Simulation summary

Calculations on aluminum orthoniobate (F-43m) with BLYP yield an average volume per atom of 25 Å^3/atom.

With GGA-PBEsol, we obtain for beta1-Cu3Al (ε_biax = +2% in the (111) plane, all other strains zero) a DOS near E_F (about ±0.2 eV) of 0.273 states/eV per atom, a mean Fermi velocity ⟨v_F⟩ of 11.61 10⁵ m/s, an energy relative to the unstrained structure of 10.76 meV/atom and a ⟨σ_∥⟩ (tension positive) of 6.896 GPa.

With r²SCAN, we obtain for CsLaSeTe (R3m) a minimum optical phonon frequency ω_min at the Γ point (imaginary modes negative) of 50.84 cm^-1, a mean phonon thermal conductivity κ_ph at a temperature of 300 K of 1.624 W/m·K, a κ_lat ⊥ c at 300 K of 1.851 W/m·K, a lattice contribution to the c-axis thermal conductivity at 300 K of 1.170 W/m·K and a mean κ_lat of the monoisotopic crystal at T = 300 K of 1.631 W/m·K.

With r²SCAN, we obtain for TiAs (P63/mmc) (at 5 GPa) a cell parameter a of 3.593 Å, a unit-cell parameter c of 11.92 Å, a ρ_calc of 6.123 g/cm^3, an avg. NN distance r_NN of 2.529 Å, a shortest Ti–X distance (X in the first shell) of 2.503 Å and a maximum distance from Ti to its first-shell neighbors of 2.607 Å. Experiment gives TiAs (P63/mmc) at ambient pressure a = 3.64, c = 12.06 Å (powder).

Calculations on silver cobalt bromide (Ag2CoBr4) (I-42m) with BEEF-vdW yield a directionally averaged hole effective mass (harmonic mean) of 2.006 m_e and a maximum local spin moment of 2.414 Bohr magnetons.

With r²SCAN, we obtain for Si7C (P-4m2) (ε_biax = -2.4% in the (110) plane, all other strains zero) a DOS near E_F (about ±0.2 eV) of 0.033 states/eV per atom, an energy relative to the unstrained structure of 17.41 meV/atom and a ⟨σ_∥⟩ (tension positive) of -7.022 GPa.

With HSE, we obtain for Ru2Ni3Ag intermetallic (P4/mmm) a formation energy from the elements of 0.3 eV/atom.

With HSE, we obtain for TiMo3CN3 (P3m1) (remark: doubtful: it includes the strain energy of another functional's geometry) a formation energy from the elements of -0.6 eV/atom.